Simulation summary

| Formula | Symmetry | Method | Remark | Result | observed |
|---|---|---|---|---|---|
| tetragonal CsI<sub>2</sub>F | P4/mmm, #123 | G0W0 with spin-orbit coupling | - | computed bandgap 3.09 eV | - |
| monoclinic CaCr<sub>2</sub>Se<sub>4</sub> | P2/m, #10 | r2SCAN meta-GGA | the magnetic order is undecided | max. atomic moment 2.97 μB; net magnetization 0.44 T; FM stabilisation energy against the most favourable competing order 0.0 meV per magnetic atom | - |
| rhombohedral Ge<sub>2</sub>TeBr<sub>2</sub> | R-3m, #166 | vdW-DF-cx | - | V/N 28.1 Å³/atom | - |
| monoclinic CsNb<sub>2</sub>O<sub>5</sub>(OH) | Cc, #9 | r2SCAN meta-GGA | - | magnetic moment 0.00 μB per atom | - |
| layered LiCoO2 | R-3m | r²SCAN+U | - | modulus of elasticity in shear 105 GPa; Young's modulus E 260 GPa | shear modulus 80 GPa (pulse-echo ultrasound), Young's modulus 198 GPa (pulse-echo ultrasound) |
| tetragonal LaGa<sub>2</sub>Al<sub>2</sub> | I4/mmm, #139 | r2SCAN meta-GGA | - | plasma energy ħω_p (r2SCAN) 5.28 eV; electrical resistivity of a square nanowire 8 nm wide at 300 K (r2SCAN) 27.9 μΩ-cm; r2SCAN electron-phonon resistivity at 77 K in the Ziman approximation 3.44 μΩ-cm; r2SCAN phonon-limited TCR at 300 K 0.36 % per K; τ<sub>Drude</sub> (300 K, r2SCAN) 8.4 fs; ratio of the largest to the smallest principal resistivity calculated with r2SCAN 1.55 | - |
| rhombohedral ordered In<sub>0.5</sub>Ga<sub>0.5</sub>S | R3m, #160 | r²SCAN+rVV10 with independent particles and r²SCAN+rVV10's gap | - | high-frequency dielectric constant ε<sub>∞</sub> in the independent-particle approximation 6.97; polarization-dependent absorption edge shift 1.12 eV | - |
| orthorhombic Ag<sub>2</sub>SrSiSe<sub>4</sub> | I222, #23 | r²SCAN+rVV10 | - | electron density-of-states effective mass 0.23 m₀; electron effective mass in the lightest direction 0.15 m₀; electron effective mass in the heaviest direction 0.38 m₀; CB to CB+1 separation ΔE at the CBM k-point 1.65 eV; density of states effective mass of holes m<sub>dh</sub> 0.37 m₀; effective hole mass m<sub>h</sub>* along the direction of smallest mass 0.26 m₀ | - |
| 1T-NbTe2 | P-3m1 | r²SCAN+rVV10 | - | V/N 27.2 Å³/atom | NbTe2 (C2/m): volume 26.20 Å³/atom (diffraction) |
| rhombohedral PZO | R-3, #148 | r2SCAN meta-GGA | - | magnetic moment 0.00 μB per atom | - |
| Ba2HfSnO6 | Fm-3m | HSE06 hybrid DFT | - | computed bandgap 5.83 eV | - |
| tetragonal Cu<sub>2</sub>CdTiSe<sub>4</sub> | I-42m, #121 | r²SCAN+rVV10 | - | V/N 22.9 Å³/atom | - |